crystal; space group; system; functional; remark; result; experimental value
NbTlS3; P2_1/c; -; r2SCAN+rVV10; -; atomic volume 22.9 Å^3/atom; -
Si2B7P7; R3m; -; r²SCAN; -; K_0 153 GPa; -
BaAg5; P6/mmm; -; r2SCAN, from the optical spectrum; -; plasma frequency of the conduction electrons 5.15 eV; -
Zn3TeSe2; Imm2; -; r²SCAN; -; "volumetric mass density 5.42 g/cm³; E_compound − E_competing phases 16 meV/atom; atomisation energy per atom 2.70 eV/atom"; -
PdZnO2; P4_2/mmc; temperature: 900, bands: hse06, carriers: electrons, doping: 19; phonons at Γ and the response to a field (r2SCAN); -; "static dielectric constant used in AMSET 10.5; effective polar phonon energy 49 meV"; -
zinc-blende ScN; F-43m; -; r²SCAN; -; atomic volume 14.4 Å^3/atom; ScN (Fm-3m): volume 11.46 Å³/atom (diffraction)
Ti3GeO8; Cmmm; -; r2SCANh; without LO-TO splitting; highest phonon wavenumber at q = 0 (without LO–TO splitting) 836 cm⁻¹; -
AlAu2CoO4; P-3m1; -; r²SCAN; -; computed energy gap 0.80 eV; -
B2 OsHf; -; -; r²SCAN; -; atomic volume 17.1 Å^3/atom; volume 16.99 Å³/atom (diffraction)
Mo2O5F2; Fmm2; -; r²SCAN; -; heat of formation -2.26 eV/atom; -
rock-salt tin arsenide; -; -; r²SCAN; -; "volumetric mass density 6.76 g/cm³; atomisation energy per atom 3.09 eV/atom; N(E_F) 0.307 per eV per atom"; -
Pt3LaCa6; P6_3mc; -; r²SCAN; -; "mean imaginary relative permittivity ε″ due to interband transitions in the 800–2500 nm range 34.6; ⟨σ_abs⟩/V over the 700–1350 nm band for a small sphere in H₂O 6.0 μm² per μm³; ⟨σ_abs⟩/V over the 400–700 nm band for a small sphere in H₂O 38.4 μm² per μm³"; -